Calculated properties

AgCuAuBr4 [I-4, tetragonal] by PBEsol+DMFT → calculated electronic band gap 0.00 eV
ScN [P4_2/mnm, tetragonal] by GW (G0W0 from HSE06) → calculated electronic band gap 3.44 eV [lab value: ScN (Fm-3m): band gap = 0.9 eV]
RbBrF [I4/mmm, tetragonal] by GGA-PBEsol → calculated electronic band gap 2.22 eV
Ta4ReWMnCr [Pm], 2 + 2 superlattice by HSE → calculated electronic band gap 0.00 eV
In2O3 [P-3m1, trigonal] by PBEsol+SOC → calculated electronic band gap 0.65 eV [lab value: In2O3 (Ia-3): band gap = 2.7 eV]
FeCoPt2Ni2 [P-6m2, hexagonal], 1 + 1 superlattice by PBEsol+DMFT → calculated electronic band gap 0.00 eV
Fe3Ge [Pm-3n] by LDA → calculated electronic band gap 0.00 eV
YBiO3 [P3m1, trigonal], 1 + 1 superlattice by MS2 → calculated electronic band gap 2.68 eV [lab value: YBiO3 (defective fluorite-type cubic, Fm-3m): smallest direct gap = 3.6 eV (film, spectroscopic ellipsometry and optical transmission)]
U2AsPS2 [P4/nmm, tetragonal], 2 + 2 superlattice by HSE → calculated electronic band gap 0.00 eV
LuScSe4 [P4mm], 1 + 1 superlattice by LAK → calculated electronic band gap 0.00 eV
ZnCdTaN3 [Cm, monoclinic], 1 + 1 superlattice by HSE → calculated electronic band gap 2.72 eV
ZrV2Mn [P4/mmm, tetragonal] by PBEsol+DMFT → calculated electronic band gap 0.00 eV